NiGe (space group No. 129)
functional: r2SCAN meta-GGA
volume: 13 Å³ per atom
measured: NiGe (Pnma): volume 13.40 Å³/atom (diffraction)

TaPt2 (space group I4/mmm)
functional: r2SCAN meta-GGA
volume: 16 Å³ per atom
measured: TaPt2 (Cmcm): volume 15.90 Å³/atom (diffraction)

FeCo4Ni2Pd (space group Pm)
functional: DFT (PBEsol)
volume: 11 Å³ per atom

Mg$_2$Au (space group No. 12)
functional: DFT (PBEsol)
volume: 18 Å³ per atom
measured: Mg2Au (Pnma): volume 18.99 Å³/atom (diffraction)

Y$_2$NiPdAs$_2$ (space group No. 26)
functional: DFT (PBEsol)
volume: 19 Å³ per atom

W$_2$CoRuCu$_3$Ni (space group No. 12)
functional: r2SCAN meta-GGA
volume: 13 Å³ per atom

Li$_4$S$_3$OH$_4$ (space group No. 6)
functional: HSE06 hybrid DFT
volume: 13 Å³ per atom

InS (space group No. 63)
functional: rev-vdW-DF2
volume: 26 Å³ per atom
measured: InS (Pnnm): volume 23.29 Å³/atom (diffraction)

Cu5Co3Ni6 (space group Cm)
functional: PET-OMat-S (machine-learned potential)
volume: 11 Å³ per atom

SrYO (space group No. 12)
functional: MACE-MPA-0 (machine-learned potential)
volume: 33 Å³ per atom

CsZn4PAs2 (space group P4/mmm)
functional: SevenNet-l3i5 (machine-learned potential)
volume: 23 Å³ per atom

Ti$_6$Al$_2$PN (space group No. 12)
functional: DFT (PBEsol)
volume: 15 Å³ per atom

Cd$_2$SnSe$_3$S (space group No. 1)
functional: DFT (PBEsol)
volume: 27 Å³ per atom

In$_4$GaP$_3$As$_2$ (space group No. 44)
functional: DFT (PBEsol)
volume: 25 Å³ per atom

spinel Sc$_2$MgS$_4$
functional: PET-OMat-S (machine-learned potential)
volume: 22 Å³ per atom
measured: volume 21.43 Å³/atom (diffraction)

Au$_3$Sn (space group No. 63)
functional: r2SCAN meta-GGA
volume: 20 Å³ per atom